Q: What does PET-OMAD-S (machine-learned potential) give for trigonal Au$_2$LaP$_2$Sr (space group No. 164) (under uniaxial strain of -3.6% in the [11-20] direction)?
A: The E$_{strained}$ − E$_{unstrained}$ is 11.71 meV per atom and the longitudinal stress in uniaxial tension (+) or compression (−) is -4.623 GPa.

Task: estimate the SCAN result for tetragonal Li$_5$PS (space group No. 123).
Answer: formation energy from the elements -1.07 eV per atom

Task: estimate the BLYP result for tetragonal CaGa$_3$La$_2$ (space group No. 123).
Answer: atomic volume 27.8 Å³ per atom

Task: estimate the r²SCAN result for trigonal Mg$_2$O$_3$Zn (space group No. 164).
Answer: static dielectric constant ε$_0$ 13.5

Task: estimate the r²SCAN result for tetragonal AgInMnZn (space group No. 99) (under uniaxial strain of -2.25% in the [110] direction).
Answer: mean density of states in a window of roughly ±0.2 eV centred on E$_F$ 0.408 states/eV per atom, Fermi velocity averaged over the Fermi surface 5.789 10⁵ m/s, spin polarization near the Fermi level -41.17 % and maximum spin magnetic moment on a single atom 3.746 μB

Q: What does r²SCAN give for tetragonal BaGe$_2$PtSn (space group No. 107)?
A: The out-of-plane (c-axis) ρλ product is 22.68 10⁻¹⁶ Ω m².

Task: estimate the LDA+U result for trigonal Cd$_2$MgS$_3$ (space group No. 164).
Answer: lowest ω$_{opt}$(Γ) (< 0 if imaginary) 81.93 cm⁻¹, one-third of the trace of the high-frequency dielectric tensor 8.072, direction-averaged n(0) 2.841 and signed birefringence (n$_ε$ − n$_ω$) -0.031

Task: estimate the HSE06 result for cubic CdF$_6$Na$_2$Zn (space group No. 225).
Answer: lowest ω$_{opt}$(Γ) (< 0 if imaginary) -137.4 cm⁻¹

Task: estimate the MN15-L result for InGa3N4 (space group P-4m2) (+0.75% uniaxial strain along [100]).
Answer: calculated minimum direct band gap 1.125 eV
As measured, In0.25Ga0.75N (alloy, wurtzite, P63mc) has a band gap of 2.71 eV (film, spectroscopic ellipsometry).

Task: estimate the BEEF-vdW result for TaNbCo4Al6 (space group I4/mmm) (-0.5% biaxial strain in the (100) plane).
Answer: mean density of states in a window of roughly ±0.4 eV centred on E$_F$ 0.537 states/eV per atom, E$_{strained}$ − E$_{unstrained}$ 0.695 meV per atom and average in-plane normal stress (+ tensile, − compressive) -1.504 GPa

Task: estimate the PBEsol+SOC result for LaBiRuAlO6 (space group R3) (at 12 GPa).
Answer: mean density of states in a window of roughly ±0.2 eV centred on E$_F$ 0.430 states/eV per atom, maximum spin magnetic moment on a single atom 0.663 μB and maximum absolute local orbital moment 0.062 μB

Q: What does HSE06 give for monoclinic Ga$_2$S$_3$ (space group No. 8)?
A: The formation energy from the elements is -0.79 eV per atom.
Measurements on Ga2S3 (Cc) find a formation enthalpy of -122.8 kcal/mol (298 K).